DFT results

compound	space group	system	experimental value	functional	remark	result
trigonal Na2MoF6	P-31m, no. 162	+0.75% biaxial strain parallel to (10-10)	-	LDA	-	magnetic moment 0.22 μ_B/atom
Mg6NAsBi2	Fm-3m	-	-	PBEsol	-	ΔEf -0.48 eV/atom
orthorhombic CoFe	Pmma, no. 51	-	CoFe (Pm-3m): volume = 11.66 Å³/atom (diffraction)	PBEsol	not the ground state	average volume per atom 9.9 Å3/atom
hexagonal SrLiSb	P63/mmc, no. 194	-	-	optPBE-vdW	-	elastic tensor component C13 18.74 GPa; elastic tensor component C33 48.09 GPa; elastic tensor component C44 29.04 GPa; Voigt-Reuss-Hill Poisson ratio ν_VRH 0.177; vL (polycrystal) 4.109 km s⁻¹; S-wave velocity of the polycrystalline material 2.573 km s⁻¹
rhombohedral Pd3NiSn2Sb6	R-3, no. 148	+0.5% biaxial strain parallel to (10-10)	-	PBEsol+DMFT	-	calculated Eg 0.00 eV
tetragonal CrCu2ZnN	P4/mmm, no. 123	-1.5% biaxial strain parallel to (001)	-	PBEsol	-	cell parameter a 3.819 Å; length of lattice vector c 3.778 Å; theoretical density 7.788 g/cm^3; average distance from each atom to its closest neighbor 2.057 Å; minimum first-shell distance around Cr 1.889 Å; largest Cr–ligand distance in the first coordination shell 1.889 Å
orthorhombic BaSeBr	Immm, no. 71	-	-	HSE06	-	average volume per atom 37.1 Å3/atom
MnCr2GeS6	R3	R3 order with 100% unlike pairs	-	HSE06	-	maximum atom-resolved spin moment 4.448 μB
hexagonal Pt5Si	P-62m, no. 189	-	-	PBEsol	-	theoretical density 18.94 g/cm^3; average distance from each atom to its closest neighbor 2.731 Å; cell parameter a 4.749 Å; length of lattice vector c 4.506 Å; Pt-site bond length averaged over the 12 nearest neighbours 2.748 Å
rhombohedral ScInGaAlS6	R3, no. 146	-	-	PBEsol	-	elastic tensor component C33 109.6 GPa; elastic tensor component C44 24.23 GPa; Voigt-Reuss-Hill Poisson ratio ν_VRH 0.310; vL (polycrystal) 5.323 km s⁻¹; S-wave velocity of the polycrystalline material 2.791 km s⁻¹; Debye characteristic temperature from elastic data 345.8 K
trigonal TaPt2SSe5	P3m1, no. 156	-	-	rVV10	-	elastic tensor component C33 37.54 GPa; elastic tensor component C44 16.98 GPa; Voigt-Reuss-Hill Poisson ratio ν_VRH 0.263
monoclinic In4AlN3P2	Cm, no. 8	-	-	r2SCAN	-	average volume per atom 17.8 Å3/atom
tetragonal nickelous oxide	I4/m, no. 87	-	NiO (Fm-3m): volume = 9.12 Å³/atom (diffraction)	r2SCAN	-	average volume per atom 10.4 Å3/atom
tetragonal TiNiCo2	P4/mmm, no. 123	at 2.5 GPa	-	LDA	-	density of states N(E) averaged over approximately EF ± 0.2 eV 1.204 states/eV per atom; average vF 2.154 10⁵ m/s; DOS spin polarization near EF -13.47 %; maximum atom-resolved spin moment 0.526 μB
tetragonal MnFeSe2	P-4m2, no. 115	-	-	rev-vdW-DF2+SOC	-	density of states N(E) averaged over approximately EF ± 0.2 eV 0.868 states/eV per atom; maximum atom-resolved spin moment 1.648 μB; largest single-atom μ_orb (magnitude) 0.047 μB
LaRuCrSi2	I-4m2	-	-	LDA	-	average volume per atom 16.9 Å3/atom
hexagonal Cu3Ag	P63/mmc, no. 194	-	-	MACE-MPA-0 (machine-learned potential)	-	elastic tensor component C44 29.04 GPa; Voigt-Reuss-Hill Poisson ratio ν_VRH 0.369; vL (polycrystal) 4.171 km s⁻¹; S-wave velocity of the polycrystalline material 1.898 km s⁻¹; Debye characteristic temperature from elastic data 267.0 K
tetragonal NbNiSi	P4/nmm, no. 129	-	-	RPA@r2SCAN	-	ΔEf -0.64 eV/atom
trigonal InAlNSb	P3m1, no. 156	-	-	r2SCAN	-	ΔEf -0.11 eV/atom
tetragonal IrPdGe	P4/nmm, no. 129	+1% biaxial strain parallel to (100)	-	r2SCAN	-	average volume per atom 15.9 Å3/atom
rhombohedral Y4Au2InGa	R-3m, no. 166	-	-	PET-OMat-S (machine-learned potential)	-	elastic tensor component C11 87.20 GPa; elastic tensor component C12 75.41 GPa; elastic tensor component C13 44.68 GPa; elastic tensor component C33 111.8 GPa; elastic tensor component C44 -0.23 GPa
rhombohedral Cd5Zn2Se2Te5	R3m, no. 160	+0.8% strain applied along the [0001] axis	-	PBEsol	-	average volume per atom 30.8 Å3/atom
monoclinic Li2Ge2Se3	C2/m, no. 12	-	-	PBEsol	doubtful	cell parameter a 13.24 Å; conventional unit cell angle β 115.8 deg
monoclinic CuPdCo2O4	P2/m, no. 10	-	-	r2SCAN	-	density of states N(E) averaged over approximately EF ± 0.2 eV 0.254 states/eV per atom
KInO2	R-3m	on the lattice of AgInO2	-	ωB97X	-	calculated Eg^dir 7.420 eV
cubic Co7Si	Fm-3m, no. 225	-	-	SCAN	-	density of states N(E) averaged over approximately EF ± 0.2 eV 0.408 states/eV per atom; DOS spin polarization near EF -7.13 %; maximum atom-resolved spin moment 1.695 μB
trigonal Bi3RuAl2O9	P-3m1, no. 164	-	-	r2SCAN	-	average volume per atom 11.3 Å3/atom
orthorhombic GaBSbAs	Pmm2, no. 25	-	-	HSE03	-	calculated Eg 0.00 eV
rhombohedral PbMoF6	R-3, no. 148	-	-	PBEsol	-	density of states N(E) averaged over approximately EF ± 0.2 eV 0.932 states/eV per atom; DOS spin polarization near EF 100 %; maximum atom-resolved spin moment 1.679 μB
tetragonal Pb2SnSiSb4	I-4, no. 82	-	-	PET-MAD-S 1.6 (machine-learned potential)	-	average volume per atom 28.0 Å3/atom
tetragonal CrCo2Ge	P4/mmm, no. 123	-	-	PBEsol+SOC	-	calculated Eg 0.00 eV
monoclinic silver disilicate	P2/c, no. 13	-	-	HSE06	-	calculated Eg 1.39 eV